DFT results

- hexagonal K₃Tl₃Cr₂Se₆ (No. 189): DFT-PBE volume 33.2 Å³ per atom
- orthorhombic MgCoGe (No. 74): DFT (r2SCAN) density 5.97 g/cm³, cohesive energy 3.53 eV/atom, states at Fermi level 0.365 per eV per atom
- CsCo2O4 (I-4): DFT (r2SCAN) calculated least direct gap 0.46 eV
- ScCrAl (Imma): DFT-PBE net moment 0.00 μB per atom
- monoclinic beryllium metaphosphate (No. 5): hybrid DFT (HSE06) calculated least direct gap 8.42 eV
- orthorhombic lead palladium oxide (No. 74), treated as non-magnetic: DFT-PBE density 9.11 g/cm³, cohesive energy 4.02 eV/atom, states at Fermi level 0.05 per eV per atom
- hexagonal Hf₆OsSb₂ (No. 189): DFT (r2SCAN) shear modulus 62 GPa, Young's modulus 162 GPa
- Sn5N2Se10 (I-4): DFT (r2SCAN) net moment 0.00 μB per atom
- rhombohedral Mn₂FeSbO₆ (No. 146): DFT (r2SCAN) density 5.68 g/cm³, energy above competing phases 26 meV/atom, cohesive energy 4.86 eV/atom [lab value: Mn2FeSbO6 (ilmenite type, R-3): density = 5.63 g/cm³]
- cubic MnIrTe (No. 216): DFT (r2SCAN) largest atomic moment 3.97 μB, magnetisation 0.81 T, size of the spin polarisation at Fermi level 81 %, lead of parallel spins over the best other order 20 meV per magnetic atom
- B2 iron monosilicide: DFT-PBE shear modulus 110.5 GPa, Young's modulus 287 GPa [lab value: FeSi (P213): shear modulus = 116.5 GPa (ultrasonic interferometry with synchrotron X-rays), Young's modulus = 310 GPa]
- hexagonal Pt₃Tl₂ (No. 194): DFT (r2SCAN) density 16.80 g/cm³, cohesive energy 4.40 eV/atom, states at Fermi level 0.10 per eV per atom